Formula; Space group; Theory; Remark; Calculated Eg (direct) [eV]; experiment
InGaN2; R3m; DFT-PBE; doubtful: the gap is so narrow that the bands may be crossed or inverted; 0.050; In0.5Ga0.5N (alloy, wurtzite, P63mc): band gap 1.75 eV (film, 295 K, optical absorption)